Calculated properties

When AlMgPb$_2$Y in P3m1 is calculated with r²SCAN, the density is 6.765 g/cm³, the mean distance to the nearest neighbour is 2.907 Å, the lattice constant a is 4.609 Å, the lattice constant c is 7.399 Å and the mean distance from the Pb site to its 7 nearest neighbours is 2.998 Å.

We ran HSE12s on ordered PbS$_{0.5}$Se$_{0.5}$ in C2/m (-2% equibiaxial strain in (001)) and found that its computed band gap is 0.31 eV. As measured, unstrained PbS0.5Se0.5 (alloy, Fm-3m) has a band gap of 0.33 eV (300 K).